Compound & Space group & Case & Theory & Remark & Result & experiment \\
\hline
tetragonal BaZnSe2 & P42/m & - & MGGAC & - & calculated bandgap 3.0 eV & - \\
hexagonal B6P5N & P-62m & - & DFT (LDA) & doubtful: it includes the strain energy of another functional's geometry & E_form -0.1 eV atom⁻¹ & - \\
tetragonal Sc5Co4Ga (110) & P4/mmm & 6.6 Å thin film & hybrid DFT (HSE06) & - & calculated bandgap 0.0 eV & - \\
tetragonal Ag2Cu & P4/nmm & - & hybrid DFT (HSE06) & doubtful: it includes the strain energy of another functional's geometry & E_form 0.0 eV atom⁻¹ & - \\
rhombohedral K2Na2HgAs2 (11-20) & R-3m & 5.3 Å thin film & DFT-PBEsol & - & EA 2.2 eV & - \\
rhombohedral Rh (elemental rhodium) & R-3m & (0001) slab, 13.1 Å thin film & r2SCAN+SOC & - & electronic DOS in a window of about ±0.2 eV centered on the Fermi energy 1.652 states/eV per atom & - \\
tetragonal Ca2Sn2AsP (110) & P4mm & 11.8 Å thin film & DFT-PBEsol & - & work function Φ 3.9 eV & - \\
Pb3Sn2Se5 & - & (010)-oriented film, approx. thickness: 9 Å, orientation: {100} (parent cubic basis), substitution: Ge for outermost Sn & DFT-PBEsol & - & calculated smallest direct gap 0.519 eV & - \\
tetragonal La2FeAlO6 (100) & I4/m & 5.4 Å thin film & DFT (r2SCAN) & not the ground state; doubtful: the result may have an error that comes from the set-up or the analysis & maximum site-projected spin moment 3.838 Bohr magnetons & - \\
orthorhombic Li2SiO3 (dilithium metasilicate) & Cmc21 & - & DFT-PBEsol & - & atomic volume 10 Å³/atom & volume = 9.84 Å³/atom (diffraction) \\
rhombohedral In6GaN7 & R-3 & - & GFN1-xTB (tight binding) & - & Hill-averaged shear modulus G_H 71.56 GPa; isotropic Young's modulus in the Voigt–Reuss–Hill (VRH) scheme 179.5 GPa; C11 211.5 GPa; C12 66.86 GPa; C13 86.49 GPa; C33 193.5 GPa & - \\
tetragonal NaBaAgSnSe4 & I-4 & - & r2SCAN+SOC & - & atomic volume 29 Å³/atom & - \\
PtIn2 & Fm-3m & Pb substituting for In, 1 in 16 & DFT (LDA) & doubtful: it includes the strain energy of another functional's geometry & substitution energy 0.6 eV & - \\
InSiTe3 & - & 2D sheet & hybrid DFT (HSE06) & - & ionisation energy 5.7 eV & - \\
Ta3WMn2 & - & (101)-oriented film, approx. thickness: 12 Å, orientation: {310} (parent cubic basis), substitution: Co for outermost Mn & HISS & - & calculated bandgap 0.0 eV & - \\
tetragonal FeCo3Al2 & P4/mmm & Cu replacing Co (Cu(Co)) (8-fold site), site fraction 1/12 & HSEsol & - & maximum site-projected spin moment 3.246 Bohr magnetons & - \\
Cd2Sn3ZnO6 & Cm & neutral F interstitial, 24-atom cell, from the pure elements & r2SCAN+rVV10 & - & formation energy -3.2 eV & - \\
ZrV3C4 & R-3m & (11-20) surface, 6.0 Å film & PET-MAD-S 1.6 (machine-learned potential) & - & surface energy σ 3.1 J m-2 & - \\
monoclinic BaPdO3 (010) & C2/m & 5.6 Å thin film & hybrid DFT (HSE06) & - & surface energy σ 0.7 J m-2 & - \\
orthorhombic Sr2Ni3 & Cmce & - & SevenNet-l3i5 (machine-learned potential) & - & bulk elastic modulus 47 GPa & - \\
HfZrTaS6 & - & P substituting for S (next to 1 Hf and 2 Zr) in a sheet, 1 in 18 & BEEF-vdW & doubtful & electronic DOS in a window of about ±0.4 eV centered on the Fermi energy 0.327 states/eV per atom & - \\
rhombohedral Sn5STe4 (11-20) & R-3m & 8.8 Å thin film & TASK & - & calculated bandgap 1.2 eV & - \\
monoclinic Ge4SSe2Te & Pm & 2D sheet, 1 ML & hybrid DFT (HSE06) & - & ionisation energy 4.9 eV & - \\
monoclinic vanadium(IV) telluride & C2/m & 2D sheet, 1 ML & rVV10 & - & net spin moment 0.4 μ_B/atom & - \\